First-principles data

Crystal, Space group, Method, Result, experiment
Sr3Nb2O7, I4/mmm, "r2SCAN, harmonic", "softest optical mode frequency at the Γ point (r2SCAN, negative for an unstable mode) 77 cm-1; r2SCAN wavenumber of the highest optical mode at Γ excluding the non-analytical term 621 cm-1; minimum r2SCAN phonon frequency at cell-doubling zone-boundary points (negative if imaginary) -57 cm-1; r2SCAN most negative phonon frequency (0 if no imaginary modes) -57 cm-1; ω_max (r2SCAN) 750 cm-1", -
MgInF5, "C2/c, monoclinic", "r2SCAN, harmonic", "softest optical mode frequency at the Γ point (r2SCAN, negative for an unstable mode) 53 cm-1; r2SCAN wavenumber of the highest optical mode at Γ excluding the non-analytical term 595 cm-1; minimum r2SCAN phonon frequency at cell-doubling zone-boundary points (negative if imaginary) 42 cm-1; r2SCAN most negative phonon frequency (0 if no imaginary modes) 0 cm-1; ω_max (r2SCAN) 680 cm-1; r2SCAN phonon frequency averaged over all modes 286 cm-1", -
Bi2Te3 (dibismuth tritelluride), "C2/m, monoclinic", "r2SCAN+rVV10, harmonic", "softest optical mode frequency at the Γ point (r2SCAN, negative for an unstable mode) 26 cm-1; r2SCAN wavenumber of the highest optical mode at Γ excluding the non-analytical term 145 cm-1; minimum r2SCAN phonon frequency at cell-doubling zone-boundary points (negative if imaginary) -15 cm-1; r2SCAN most negative phonon frequency (0 if no imaginary modes) -15 cm-1; ω_max (r2SCAN) 146 cm-1", "Bi2Te3 (R-3m): highest zone-centre phonon 134 cm⁻¹ (single crystal, 298 K, A1g Raman mode, bulk, Raman spectroscopy)"
GaTi4N3, "P6_3/mmc, hexagonal", "r2SCAN, harmonic", "softest optical mode frequency at the Γ point (r2SCAN, negative for an unstable mode) 69 cm-1; r2SCAN wavenumber of the highest optical mode at Γ excluding the non-analytical term 605 cm-1; minimum r2SCAN phonon frequency at cell-doubling zone-boundary points (negative if imaginary) 38 cm-1; r2SCAN most negative phonon frequency (0 if no imaginary modes) 0 cm-1; ω_max (r2SCAN) 626 cm-1; r2SCAN phonon frequency averaged over all modes 369 cm-1", -
B20 nickel monosilicide, -, "r2SCAN, harmonic", "softest optical mode frequency at the Γ point (r2SCAN, negative for an unstable mode) 121 cm-1; r2SCAN wavenumber of the highest optical mode at Γ excluding the non-analytical term 389 cm-1; minimum r2SCAN phonon frequency at cell-doubling zone-boundary points (negative if imaginary) 106 cm-1; r2SCAN most negative phonon frequency (0 if no imaginary modes) 0 cm-1; ω_max (r2SCAN) 401 cm-1; r2SCAN phonon frequency averaged over all modes 237 cm-1", "NiSi (Pnma): highest zone-centre phonon 398 cm⁻¹ (film, Raman scattering at room temperature)"
PbSnTe2, "P4/mmm, tetragonal", "r2SCAN, harmonic", "softest optical mode frequency at the Γ point (r2SCAN, negative for an unstable mode) -53 cm-1; r2SCAN wavenumber of the highest optical mode at Γ excluding the non-analytical term 77 cm-1; minimum r2SCAN phonon frequency at cell-doubling zone-boundary points (negative if imaginary) -38 cm-1; r2SCAN most negative phonon frequency (0 if no imaginary modes) -53 cm-1; ω_max (r2SCAN) 119 cm-1", "Pb0.5Sn0.5Te (alloy, cubic rocksalt, Fm-3m): highest zone-centre phonon 41.13 cm⁻¹ (300 K, inelastic neutron scattering)"
Ca2Ti3O8, C2/m, "r2SCAN, harmonic", "softest optical mode frequency at the Γ point (r2SCAN, negative for an unstable mode) 83 cm-1; r2SCAN wavenumber of the highest optical mode at Γ excluding the non-analytical term 698 cm-1; minimum r2SCAN phonon frequency at cell-doubling zone-boundary points (negative if imaginary) 66 cm-1; r2SCAN most negative phonon frequency (0 if no imaginary modes) 0 cm-1; ω_max (r2SCAN) 756 cm-1; r2SCAN phonon frequency averaged over all modes 371 cm-1", -
ScTi2N3, P-3m1, "r2SCAN, harmonic", "softest optical mode frequency at the Γ point (r2SCAN, negative for an unstable mode) 188 cm-1; r2SCAN wavenumber of the highest optical mode at Γ excluding the non-analytical term 588 cm-1; minimum r2SCAN phonon frequency at cell-doubling zone-boundary points (negative if imaginary) 125 cm-1; r2SCAN most negative phonon frequency (0 if no imaginary modes) 0 cm-1; ω_max (r2SCAN) 644 cm-1; r2SCAN phonon frequency averaged over all modes 398 cm-1", -